Calculated properties

Within rev-vdW-DF2, MoSSe₃W in P3m1, trigonal is found to have a lattice constant a of 3.269 Å, a lattice constant c of 12.87 Å, a density of 7.653 g/cm³ and a mean distance to the nearest neighbour of 2.502 Å.
MoN₃Ti₂ in I4/mmm, tetragonal was studied in GGA-PBEsol, where its lattice constant a equals 2.995 Å, its lattice constant c equals 12.71 Å, its density equals 6.808 g/cm³, its mean distance to the nearest neighbour equals 2.100 Å, its shortest distance from N to its first shell of neighbours equals 2.096 Å and its longest distance from N to its first shell of neighbours equals 2.158 Å.
As measured, unstrained B6O (B4C type, R-3m) has a density of 2.65 g/cm³ (powder, calculated from cell for B12O2, X-ray density). As measured, unstrained B6O (R-3m) has a = 5.386, c = 12.319 Å (diffraction). Within GGA-PBEsol, B6O in R-3m (-1.6% uniaxial strain along [1-100]) is found to have a lattice constant a of 5.311 Å, a lattice constant c of 12.28 Å, a density of 2.660 g/cm³, a mean distance to the nearest neighbour of 1.568 Å, a shortest distance from O to its first shell of neighbours of 1.472 Å and a longest distance from O to its first shell of neighbours of 1.482 Å.
When HfGeO4 (I41/a) is measured, a = 4.849 Å (scheelite, X-ray diffraction). HfGeO4 in I41/a was studied in GGA-PBE, where its lattice constant a equals 4.900 Å, its lattice constant c equals 10.64 Å, its density equals 8.194 g/cm³, its mean distance to the nearest neighbour equals 1.853 Å, its shortest distance from Hf to its first shell of neighbours equals 2.141 Å and its longest distance from Hf to its first shell of neighbours equals 2.283 Å.
Experimentally, B6Co21Ge2 (Fm-3m) has a = 10.499 Å (Cr23C6 type (tau)). B₆Co₂₁Ge₂ in Fm3̄m, cubic was studied in GGA-PBE, where its lattice constant a equals 10.44 Å.
GaN₃ScY in Cm, monoclinic ((001) biaxial strain, ε = -3%) was studied in GGA-PBEsol, where its lattice constant a equals 13.89 Å, its lattice constant b equals 3.113 Å, its lattice constant c equals 6.446 Å, its density equals 5.994 g/cm³, its mean distance to the nearest neighbour equals 2.131 Å and its shortest distance from Ga to its first shell of neighbours equals 2.006 Å.
Measurements on AlCu (body-centered orthorhombic) find a density of 5.13 g/cm³. AlCu in P1̄, triclinic was studied in r²SCAN, where its lattice constant a equals 4.061 Å, its lattice constant b equals 6.317 Å, its lattice constant c equals 6.333 Å, its density equals 5.497 g/cm³, its mean distance to the nearest neighbour equals 2.448 Å and its shortest distance from Cu to another atom equals 2.384 Å.
Within r²SCAN, C₅HfTa₂W₂ in Imm2, orthorhombic (+1.2% strain applied along the [010] axis) is found to have a lattice constant a of 3.140 Å, a lattice constant b of 4.512 Å, a lattice constant c of 15.71 Å, a density of 14.45 g/cm³, a mean distance to the nearest neighbour of 2.206 Å and a shortest distance from W to its first shell of neighbours of 2.187 Å.
Within PBE+D3(BJ), HfZrSe4 in P-3m1 (+1% biaxial strain in the (0001) plane) is found to have a lattice constant a of 3.763 Å, a lattice constant c of 12.05 Å, a density of 6.578 g/cm³, a mean distance to the nearest neighbour of 2.683 Å, a shortest distance from Se to its first shell of neighbours of 2.679 Å and a longest distance from Se to its first shell of neighbours of 2.688 Å.
Within GGA-PBE, CoMn₃Ni₄ in Cmmm, orthorhombic ((001) biaxial strain, ε = -0.8%) is found to have a lattice constant a of 5.254 Å, a lattice constant b of 13.44 Å, a lattice constant c of 2.680 Å, a density of 8.044 g/cm³, a mean distance to the nearest neighbour of 2.500 Å and a shortest distance from Co to its first shell of neighbours of 2.486 Å.
Experimentally, AlSi2Y2 (Immm) has a = 4.05, b = 5.748, c = 8.663 Å (diffraction, on the paper's own axes). Within r²SCAN, AlSi₂Y₂ in Immm, orthorhombic is found to have a lattice constant a of 4.078 Å, a lattice constant b of 5.699 Å, a lattice constant c of 8.753 Å, a density of 4.261 g/cm³, a mean distance to the nearest neighbour of 2.682 Å and a shortest distance from Al to its first shell of neighbours of 2.624 Å.
Within rev-vdW-DF2, MoSe₂TaTe₂ in P6̄m2, hexagonal ((0001) biaxial strain, ε = +2.4%) is found to have a lattice constant a of 3.545 Å, a lattice constant c of 13.37 Å, a density of 7.872 g/cm³, a mean distance to the nearest neighbour of 2.692 Å, a shortest distance from Ta to its first shell of neighbours of 2.784 Å and a longest distance from Ta to its first shell of neighbours of 2.784 Å.
Within GGA-PBEsol, Ni₃Ru₃ScZr in P4̄m2, tetragonal is found to have a lattice constant a of 3.838 Å, a lattice constant c of 7.408 Å, a density of 9.367 g/cm³, a mean distance to the nearest neighbour of 2.648 Å, a shortest distance from Ru to its first shell of neighbours of 2.643 Å and a longest distance from Ru to its first shell of neighbours of 2.714 Å.
Pb2HfTiO6 in P4mm (+0.8% biaxial strain in the (110) plane) was studied in GGA-PBEsol, where its lattice constant a equals 5.638 Å, its lattice constant c equals 4.221 Å, its density equals 9.118 g/cm³, its mean distance to the nearest neighbour equals 2.044 Å, its shortest distance from Pb to its first shell of neighbours equals 2.530 Å and its longest distance from Pb to its first shell of neighbours equals 2.869 Å.
Al₂GaIn₄P₇ in R3m, rhombohedral was studied in GGA-PBEsol, where its lattice constant a equals 4.028 Å, its lattice constant c equals 69.19 Å, its density equals 4.098 g/cm³, its mean distance to the nearest neighbour equals 2.424 Å, its shortest distance from Al to its first shell of neighbours equals 2.355 Å and its longest distance from Al to its first shell of neighbours equals 2.429 Å.
Within r²SCAN, HfZr2TiO8 in P2/m (+2% biaxial strain in the (001) plane) is found to have a lattice constant a of 4.880 Å, a lattice constant b of 3.249 Å, a lattice constant c of 9.342 Å, a density of 6.019 g/cm³, a mean distance to the nearest neighbour of 2.049 Å and a shortest distance from Hf to its first shell of neighbours of 2.094 Å.
When Na2Te (Fm-3m) at ambient pressure is measured, the density is 2.9 g/cm³. Na2Te in P63/mmc (at 0.5 GPa) was studied in GGA-PBE, where its lattice constant a equals 5.214 Å, its lattice constant c equals 7.067 Å, its density equals 3.466 g/cm³, its mean distance to the nearest neighbour equals 3.170 Å and its mean distance from the Te site to its 3 nearest neighbours equals 3.010 Å.
Co₂GePt₂Si in P6̄m2, hexagonal was studied in GGA-PBEsol, where its lattice constant a equals 4.134 Å, its lattice constant c equals 5.269 Å, its density equals 12.96 g/cm³ and its mean distance to the nearest neighbour equals 2.450 Å.
As measured, BeCl2 (α) has a density of 1.9 g/cm³. Within PBE+D3(BJ), BeCl2 in P-3m1 is found to have a lattice constant a of 3.232 Å, a density of 2.549 g/cm³, a mean distance to the nearest neighbour of 2.249 Å, a shortest distance from Cl to its first shell of neighbours of 2.249 Å and a longest distance from Cl to its first shell of neighbours of 2.249 Å.
When CrNNb (P4/nmm) is measured, a = 3.037, c = 7.391 Å (Z-phase). Within GGA-PBE, CrNNb in P4/nmm, tetragonal is found to have a lattice constant a of 3.022 Å, a lattice constant c of 7.365 Å, a density of 7.844 g/cm³, a mean distance to the nearest neighbour of 2.070 Å, a shortest distance from Nb to its first shell of neighbours of 2.154 Å and a longest distance from Nb to its first shell of neighbours of 2.317 Å.
Re₈Ti₃Zr in P3m1, trigonal was studied in r²SCAN, where its lattice constant a equals 5.186 Å, its lattice constant c equals 8.468 Å, its density equals 14.52 g/cm³, its mean distance to the nearest neighbour equals 2.691 Å, its shortest distance from Ti to its first shell of neighbours equals 2.968 Å and its longest distance from Ti to its first shell of neighbours equals 3.216 Å.
Within r²SCAN, GeO₄Si in P2₁, monoclinic (+1.5% strain applied along the [100] axis) is found to have a lattice constant a of 5.025 Å, a lattice constant b of 8.408 Å, a lattice constant c of 5.101 Å, a density of 2.914 g/cm³, a mean distance to the nearest neighbour of 1.632 Å and a shortest distance from Ge to its first shell of neighbours of 1.720 Å.
As measured, unstrained GaN (hexagonal, P63mc) has a = 3.18, c = 5.166 Å. As measured, unstrained GaN (wurtzite, P63mc) has a density of 6.15 g/cm³ (300 K). Within GGA-PBEsol, wurtzite GaN in P63mc (-2.4% uniaxial strain along [1-100]) is found to have a lattice constant a of 3.131 Å, a lattice constant c of 5.203 Å, a density of 6.196 g/cm³, a mean distance to the nearest neighbour of 1.930 Å, a shortest distance from Ga to its first shell of neighbours of 1.930 Å and a longest distance from Ga to its first shell of neighbours of 1.949 Å.
C₂NbSb in P6₃mc, hexagonal was studied in PBE+D3(BJ), where its lattice constant a equals 3.374 Å, its lattice constant c equals 14.27 Å, its density equals 5.638 g/cm³ and its mean distance to the nearest neighbour equals 2.097 Å.
AlB₃N₄ in Imm2, orthorhombic (at p = 2 GPa) was studied in PBE+D3(BJ), where its lattice constant a equals 2.632 Å, its lattice constant b equals 12.11 Å, its lattice constant c equals 4.702 Å, its density equals 2.559 g/cm³, its mean distance to the nearest neighbour equals 1.497 Å and its shortest distance from B to its first shell of neighbours equals 1.364 Å.
Within GGA-PBE, CuPb₄S₄Se₄ in R3m, rhombohedral ((0001) biaxial strain, ε = +2.4%) is found to have a lattice constant a of 8.210 Å, a lattice constant c of 18.98 Å, a density of 6.010 g/cm³, a mean distance to the nearest neighbour of 2.603 Å, a shortest distance from Se to its first shell of neighbours of 2.488 Å and a longest distance from Se to its first shell of neighbours of 2.858 Å.
In the lab, unstrained SiP2O7 (AIII, monoclinic, P21/c) shows a density of 3.046 g/cm³ (single crystal, X-ray density, X-ray diffraction). SiP2O7 in P63/m (+3% biaxial strain in the (0001) plane) was studied in GGA-PBEsol, where its lattice constant a equals 4.881 Å, its lattice constant c equals 11.96 Å, its density equals 2.719 g/cm³, its mean distance to the nearest neighbour equals 1.552 Å, its shortest distance from O to its first shell of neighbours equals 1.522 Å and its longest distance from O to its first shell of neighbours equals 1.569 Å.
Within PBE+U, Ba₃O₅V in I4/mcm, tetragonal is found to have a lattice constant a of 7.378 Å and a lattice constant c of 11.84 Å.
When YNbO4 (C2/c) is measured, the density is 5.52 g/cm³. Within GGA-PBEsol, yttrium niobate in P2/c, monoclinic is found to have a lattice constant a of 5.090 Å, a lattice constant b of 5.395 Å, a lattice constant c of 5.281 Å, a density of 5.662 g/cm³, a mean distance to the nearest neighbour of 1.967 Å and a β of the conventional cell of 96.11 °.
Within r²SCAN, Ge₉Sn in Imm2, orthorhombic ((100) biaxial strain, ε = -1%) is found to have a lattice constant a of 4.096 Å, a lattice constant b of 20.19 Å, a lattice constant c of 5.706 Å, a density of 5.437 g/cm³, a mean distance to the nearest neighbour of 2.456 Å and a shortest distance from Sn to its first shell of neighbours of 2.583 Å.
When unstrained SiO2 (cristobalite, P41212) is measured, the density is 2.26 g/cm³ (X-ray density, phase in fly ash sintered at 1200 C, X-ray diffraction). When unstrained SiO2 (low cristobalite, P43212) is measured, a = 4.97, c = 6.93 Å. α-cristobalite silica in P4₁2₁2, tetragonal (-1.5% strain applied along the [001] axis) was studied in GGA-PBE, where its lattice constant a equals 5.086 Å, its lattice constant c equals 7.004 Å, its density equals 2.203 g/cm³, its mean distance to the nearest neighbour equals 1.625 Å, its shortest distance from O to its first shell of neighbours equals 1.625 Å and its longest distance from O to its first shell of neighbours equals 1.625 Å.
Within GGA-PBEsol, Ba₃O₉TaTi₂ in Cmmm, orthorhombic (+1% strain applied along the [001] axis) is found to have a lattice constant a of 5.658 Å, a lattice constant b of 16.97 Å, a lattice constant c of 4.051 Å, a density of 7.108 g/cm³, a mean distance to the nearest neighbour of 2.151 Å and a shortest distance from Ti to its first shell of neighbours of 1.974 Å.